DFT results

FeGe₁₅Te₈Se₈ [P1] by r2SCAN -> volume 25.7 Å³ per atom
lanthanum orthoantimonate [P2₁/c] by DD-RSH-CAM with spin-orbit coupling -> theoretical band gap 5.43 eV
BT2 [Pnma] by a search for surface states (r²SCAN) (remark: may differ on a face or cut of like energy) -> theoretical reach of empty surface states into the gap 0.02 eV, theoretical reach of filled surface states into the gap 0.12 eV, theoretical part of the gap that surface states fill 0.14 eV
Bi4Si3O12 [I-43d] by G0W0 with spin-orbit coupling -> theoretical band gap 5.55 eV [experiment: optical gap = 4.35 eV (single crystal, transmission cut-off wavelength)]
(102)-oriented Ga₄SnSb₂Te surface [I4̄2m] by r²SCAN+rVV10 -> surface energy 0.67 J/m²
Sr₃CaMn₃TiO₁₂ [Pma2] by HSE06 -> net magnetic moment 0.00 μB per atom
Bi4As2S3 [P-3m1], interstitial N by the study of a defect (r²SCAN+rVV10, against HSE06's band edges) -> defect's formation energy in mid-gap, under the growth that favours it 2.72 eV, interstitial's formation energy in mid-gap, from its element 1.69 eV
Ir₇Sn₄B₃ [P6₃/m] by r2SCAN -> volume 15.1 Å³ per atom [experiment: volume = 14.96 Å³/atom (diffraction)]
CdBe₄Te₅ [I4̄], carriers: holes by HSE06 -> hole mass in HSE06, in the lightest direction 0.44 mₑ, hole mass in HSE06, in the heaviest direction 0.45 mₑ, assured density-of-states mass of the holes in HSE06 0.68 mₑ, complexity factor of the holes in HSE06 1.9, assured complexity factor of the holes in HSE06 1.9, least vertical distance from the holes' band to the next, near its edge, in HSE06 0.01 eV
LiZrPd6 [Fm-3m] by r2SCAN -> density 9.98 g/cm³, energy above competing phases 53 meV/atom, cohesive energy 4.50 eV/atom, states at Fermi level 0.94 per eV per atom
(101)-oriented LaPdSb₂ surface [P4/nmm] by r²SCAN+rVV10 -> surface energy 0.93 J/m²
Ti₃GaC₂ MAX phase, B interstitial by r2SCAN -> binding energy of one added B atom -0.49 eV, volume that one added B atom takes up -0.9 Å³, change of the cell's net moment with one B atom added 0.00 μB
Re₃Se₄Cl [P1̄], substitutional As impurity at the Se site by the study of a defect (r²SCAN+rVV10, against HSE06's band edges) -> defect's formation energy in mid-gap, under the growth that favours it 0.30 eV
perfluoroethylene [P2₁/c] by HSE06 -> theoretical least direct gap 6.66 eV
Y12In11AsS36 [Pm] by HSE06+D3 -> theoretical band gap 2.30 eV
MnCo₂Al₄ [R3̄m] by r2SCAN -> largest atomic moment 3.17 μB, magnetisation 0.00 T, size of the spin polarisation at Fermi level 0.00 %, lead of parallel spins over the best other order -15 meV per magnetic atom
Mn₃FeGa₂ [Cm] by r2SCAN -> volume 13.7 Å³ per atom
(001)-oriented Zn₈PbGe₃Si₄P₁₆ surface [I4̄] by r2SCAN -> surface energy 0.99 J/m²
(0001)-oriented trigermanium tetranitride surface [P31c] by DD-RSH-CAM, as a correction to r²SCAN (remark: about 0.3 eV less on a face of like energy) -> electron affinity by DD-RSH-CAM 3.43 eV, ionisation energy by DD-RSH-CAM at the most stable face 7.98 eV
Rb₂Li₂ZrSe₄ [C222] by HSE06 -> theoretical least direct gap 3.22 eV
(110)-oriented Mo₂IrB₂ surface [Pnnm] by r2SCAN -> work function 4.48 eV
Rb₂PdSe₂ [Immm], neutral vacant Se site, at the Se-rich extreme by r²SCAN+rVV10 -> formation energy 2.85 eV
CsTmCdTe₃ [Cmcm] by the study of doping limits (r²SCAN+rVV10, against HSE06's band edges) -> n-type doping limit below the conduction-band bottom 0.46 eV, p-type doping limit above the valence-band top -0.29 eV
Tl₂HgSnTe₄ [I4̄2m] by an optimally tuned hybrid (PBE-based) -> tuned share of exact exchange at short range 23.8 %, spread of the Wannier function that it's tuned on 4.14 Å²
Ba2Cu2HfSe5 [C2/m] by r²SCANh -> formation energy -1.56 eV per atom
Zr₂Fe [I4/mcm] by r2SCAN -> largest atomic moment 2.26 μB, magnetisation 0.32 T, size of the spin polarisation at Fermi level 29 %, lead of parallel spins over the best other order 21.3 meV per magnetic atom
(010)-oriented ordered Mg₀.₇₅Zn₀.₂₅Se surface [Pmn2₁] by RPBE -> adsorption energy of H by RPBE 1.85 eV
SrCd2P2 [P-3m1] by HSE06 -> theoretical least direct gap 1.48 eV [experiment: band gap = 1.29 eV (a direct gap, at 298 K, by photoluminescence, on a powder)]
δ-ATH by HSE06 -> formation energy -1.81 eV per atom [experiment: Al(OH)3 (phase not stated): formation enthalpy = -304 kcal/mol (298.15 K)]
BiTa₃O₉ [Pnma], neutral vacant O site by r2SCAN -> change of the net moment by a vacancy 0.00 μB
Cd₈Zn₂₃CrTe₃₂ [P4̄2m] by r²SCAN+rVV10 -> formation energy -0.50 eV per atom
Sn₃S [Pmm2] by r²SCAN+rVV10 -> formation energy -0.15 eV per atom